With r2SCAN, we obtain for CoCu3Al6 (space group P3m1) a mean atomic volume of 14 A^3/atom.

With HSE06+D3, we obtain for Ga2SeS (space group R3m) (R3m order with 50% unlike pairs) a mean atomic volume of 24 A^3/atom.

Calculations on SrGaSiH (space group P3m1) ((10-10) plane strained biaxially by +1.2%) with rev-vdW-DF2 yield a mean atomic volume of 19 A^3/atom. As measured, unstrained SrGaSiH (P3m1) has a volume of 19.00 Å³/atom (diffraction).

Calculations on CoCuAl2 (space group P4/mmm) with BEEF-vdW yield a mean atomic volume of 13 A^3/atom.

With r2SCAN, we obtain for Pt2Ni3TiAl6 (space group Amm2) (uniaxial [100] strain of +1.5%) a mean atomic volume of 13 A^3/atom.

Calculations on CaAuSb (space group P63mc) (+2.4% biaxial strain in the (10-10) plane) with WC yield a mean atomic volume of 24 A^3/atom. Experimentally, unstrained CaAuSb (P63/mmc) has a volume of 23.85 Å³/atom (diffraction).

Calculations on Sr2SnRuO6 (space group C2/m) with optB88-vdW yield a mean atomic volume of 13 A^3/atom.

Calculations on Ba2Sr2SnS5 (space group P1) (ordered P1 structure with 44% unlike-atom pairs) with PET-OMat-S (machine-learned potential) yield a mean atomic volume of 30 A^3/atom.

With r2SCAN+D3(BJ), we obtain for Mo3VSe8 (space group P-6m2) a mean atomic volume of 20 A^3/atom.

Calculations on NbZrPt2S8 (space group C2/m) with rVV10 yield a mean atomic volume of 20 A^3/atom.

Calculations on La3Mg4Lu (space group P4/mmm) ((001) plane strained biaxially by +2.25%) with HSE06 yield a mean atomic volume of 31 A^3/atom.

With SevenNet-l3i5 (machine-learned potential), we obtain for ZnSiO3 (zinc metasilicate) (space group R32) a mean atomic volume of 9 A^3/atom. Experiment gives ZnSiO3 (C2/c) a volume of 11.05 Å³/atom (diffraction).